First-principles data

formula  symmetry  system  method  result  measured
TaNb6VSe4  I4mm  -  r2SCAN+D3(BJ)  DOS within ~0.4 eV of EF 0.552 states/eV per atom; highest Gamma-point phonon wavenumber of the calculated cell 276.0 cm^-1; E_mix (ref. TaNb3Se2 and Nb3VSe2, both P4mm) 8.492 meV per atom  -
Ni4Pt2PdCoGe2Si2  I4mm, No. 107  -  r2SCAN+rVV10  DOS within ~0.4 eV of EF 0.378 states/eV per atom  -
Ru4CuPtAl6  C2/m  -  SCAN  DOS within ~0.4 eV of EF 0.187 states/eV per atom  -
TaNbNi intermetallic  P4/nmm, No. 129  -  r2SCAN  DOS within ~0.4 eV of EF 0.826 states/eV per atom  -
ScMnFe4 intermetallic  F-43m, No. 216  -  r2SCAN+rVV10  DOS within ~0.4 eV of EF 1.126 states/eV per atom; DOS spin polarization near EF -55.71 %; largest atomic spin magnetic moment 3.815 Bohr magnetons  -
TiMo3S2Se6  P3m1  -1.5% biaxial strain in the (0001) plane  r2SCAN+rVV10  DOS within ~0.4 eV of EF 0.129 states/eV per atom  -
SrCoCu2O4  P4/mmm  -  HSE06  DOS within ~0.4 eV of EF 0.180 states/eV per atom; DOS spin polarization near EF 38.29 %; largest atomic spin magnetic moment 2.029 Bohr magnetons  -
Ga3Au3SSe5  Cm, No. 8  -  rVV10  DOS within ~0.4 eV of EF 0.324 states/eV per atom  -
molybdenum tungsten nitride MoWN  Pmmn, No. 59  -  LDA  DOS within ~0.4 eV of EF 0.357 states/eV per atom; E_mix (ref. Mo2N and W2N, both Pmmn) 13.56 meV per atom; highest Gamma-point phonon wavenumber of the calculated cell 602.7 cm^-1  -
FeCN2  R-3m, No. 166  same cell size and shape as MnCN2  AM05  DOS within ~0.4 eV of EF 0.657 states/eV per atom; largest atomic spin magnetic moment 3.433 Bohr magnetons  -
alpha-Ti  P63/mmc, No. 194  -  PBEsol  DOS within ~0.4 eV of EF 1.297 states/eV per atom  -
rutile WO2  -  -  PBEsol  DOS within ~0.4 eV of EF 0.312 states/eV per atom; modulus of rigidity (Hill average) 156.6 GPa; polycrystalline Young's modulus (Hill) 402.8 GPa; elastic stiffness coefficient c11 455.8 GPa; elastic stiffness coefficient c12 347.4 GPa; elastic stiffness coefficient c13 171.1 GPa  -
ScAlRu2 intermetallic  Fm-3m, No. 225  -  vdW-DF3-opt2  DOS within ~0.4 eV of EF 0.937 states/eV per atom; E_mix (ref. ScRu and AlRu, both Pm-3m) 26.18 meV per atom  -
CrAu4  C2/m  +1.5% biaxial strain in the (001) plane  LDA  DOS within ~0.4 eV of EF 0.530 states/eV per atom; largest atomic spin magnetic moment 3.388 Bohr magnetons  unstrained CrAu4 (Au4X structure, I4/m): ordered moment = 3.2 μB (for Cr, literature magnetic measurement)
Hg4Mg2S3Se3  P2/m, No. 10  -  r2SCAN+D3(BJ)  DOS within ~0.4 eV of EF 0.218 states/eV per atom  -
Ta3C2S  P63/mmc  on the lattice of Ta3B2S  WC  DOS within ~0.4 eV of EF 0.452 states/eV per atom  -